DFT results

A15 Nb$_3$Au / DFT (r2SCAN) / density of states N(E) averaged over approximately E$_F$ ± 0.2 eV 1.406 states/eV per atom
CsRbSe (space group F-43m) / DFT (PBEsol) / bulk elastic modulus 14 GPa
K$_2$SBr$_6$ (space group Fm$\bar{3}$m, cubic) / HLE17 / calculated E$_g$ (direct) 2.077 eV
Sn$_4$Te$_5$Se$_3$ (space group P3m1, trigonal) / DFT (LDA) / enthalpy of formation -0.19 eV per atom
Cd$_2$SnSiAs$_4$ (space group I$\bar{4}$2m, tetragonal) / DFT (r2SCAN) (remark: without LO-TO splitting) / highest phonon wavenumber at q = 0 (without LO–TO splitting) 390 cm-1
BeCd$_3$Se$_2$Te$_2$ (space group Cmm2, orthorhombic) / DFT (r2SCAN) / shear modulus (VRH average) 19.11 GPa / VRH-averaged elastic modulus E 50.89 GPa / ν$_H$ 0.331 / polycrystalline longitudinal sound velocity 3.701 km/s / transverse sound velocity v$_t$ of the polycrystalline aggregate 1.860 km/s
HfTi3N4 (space group Pm-3m) / PET-OMat-S (machine-learned potential) / enthalpy of formation -1.77 eV per atom
La6Sb3Se2S (space group C2/m), +3% uniaxial strain along [010], other dimensions held / DFT (PBEsol) (remark: without LO-TO splitting) / highest phonon wavenumber at q = 0 (without LO–TO splitting) 196 cm-1
La2Sb (space group P4/nmm) / DFT (r2SCAN) / enthalpy of formation -1.04 eV per atom [measured: La2Sb (I4/mmm): formation enthalpy = -293.8 kJ/mol (300 K, direct-reaction isoperibol calorimetry)]
KGdPo2 (space group P63/mmc) / DFT (r2SCAN) / elastic-constant Debye temperature T$_D$ 149.7 K
Sn$_3$SeTe$_2$ (space group C2/c, monoclinic) / PET-OMat-S (machine-learned potential) / enthalpy of formation -0.33 eV per atom
AlP (space group P4$_2$/mnm, tetragonal), under biaxial strain of -1.5% in the (100) plane / DFT (LDA) / volume 20.7 A^3/atom
Sr$_2$MnO$_2$F$_2$ (space group I4/mmm, tetragonal), same cell size and shape as Sr$_2$CuO$_2$F$_2$ / hybrid DFT (HSE06) (remark: doubtful: the cells may be in different spin or electronic states, so their differences needn't come from the stated change; without LO-TO splitting) / highest phonon wavenumber at q = 0 (without LO–TO splitting) 591 cm-1
GaRhF$_6$ (space group R$\bar{3}$, rhombohedral) / hybrid DFT (HSE06) / volume 12.1 A^3/atom
ScIn$_2$AlN$_4$ (space group I$\bar{4}$, tetragonal) / DFT (r2SCAN) / conduction-band effective mass 0.32 m₀
hexagonal WSi$_2$ (space group P6$_2$22, hexagonal), +0.8% strain applied along the [11$\bar{2}$0] axis / SCAN / strain energy E$_s$ 1.007 meV atom⁻¹ / uniaxial stress (+ tensile, − compressive) 3.166 GPa
CsRb2K2H5 (space group C2/m) / DFT (PBEsol) / bulk elastic modulus 12 GPa
FrCs$_3$Br$_4$ (space group Cmmm, orthorhombic), under biaxial strain of -1.5% in the (010) plane / PET-MAD-S 1.6+D3(BJ) (machine-learned potential) / volume 47.2 A^3/atom
Pd$_3$AgCu$_2$ (space group P$\bar{3}$m1, trigonal), applied [11$\bar{2}$0]–[0001] shear of +3.6% / EAM (force field) (remark: without LO-TO splitting) / highest phonon wavenumber at q = 0 (without LO–TO splitting) 236 cm-1
K2SnBr4 (space group C2/m) / DFT (PBEsol) / bulk elastic modulus 14 GPa
B2NP (space group P3m1), +1% biaxial strain in the (10-10) plane / PET-OMAD-S (machine-learned potential) / lowest zone-center optical phonon frequency (negative if imaginary) 265.9 cm-1
MnFe2Hf3Sb6 (space group P-31m) / SevenNet-0 (machine-learned potential) (remark: doubtful: it relaxed to a cell whose proportions differ from the given one's by over 8%) / enthalpy of formation -0.26 eV per atom
rock-salt SrO (space group Fm-3m), +3.6% shear strain between [001] and [110] / PET-OMAD-S (machine-learned potential) (remark: without LO-TO splitting) / highest phonon wavenumber at q = 0 (without LO–TO splitting) 199 cm-1 [measured: unstrained SrO (Fm-3m): highest zone-centre phonon = 227 cm⁻¹ (infrared dielectric response)]
MgCdZn2O4 (space group I-42m) / DFT (r2SCAN) (remark: without LO-TO splitting) / highest phonon wavenumber at q = 0 (without LO–TO splitting) 553 cm-1
LiFePb2O6 (space group R3) / hybrid DFT (HSE06) (remark: doubtful) / enthalpy of formation -1.19 eV per atom
Rb$_6$H$_4$IBr (space group C2/m, monoclinic) / DFT (PBEsol) / volume 32.1 A^3/atom
CdMgSTe (space group Pmm2, orthorhombic) / DFT (PBEsol) / lowest zone-center optical phonon frequency (negative if imaginary) 50.12 cm-1
GaSb (space group R$\bar{3}$m, rhombohedral) / PET-OMAD-S (machine-learned potential) (remark: without LO-TO splitting) / highest phonon wavenumber at q = 0 (without LO–TO splitting) 238 cm-1 [measured: GaSb (zinc blende, F-43m): highest zone-centre phonon = 225.6 cm⁻¹ (Raman scattering)]
TaW$_3$Ni$_2$ (space group Fmm2, orthorhombic) / RPA@r2SCAN / enthalpy of formation 0.05 eV per atom
MgZr$_2$Rh (space group P4mm, tetragonal), +1.5% strain along [110], no Poisson relaxation / hybrid DFT (HSE06) / calculated energy band gap 0.00 eV
FeCu$_5$Pt$_2$ (space group I4/mmm, tetragonal) / BEEF-vdW (remark: not the ground state; doubtful: the cell and its end members may not have kept one structure) / ΔH$_{mix}$ relative to Fe$_3$Pt (Pm$\bar{3}$m) and Cu$_3$Pt (Pm$\bar{3}$m) 37.70 meV atom⁻¹
IrCo$_4$ (space group R$\bar{3}$m, rhombohedral) / DFT (r2SCAN) / lattice parameter along the a axis 2.586 Å / unit-cell parameter c 30.76 Å / ρ 11.97 g/cc / average nearest-neighbor distance 2.499 Å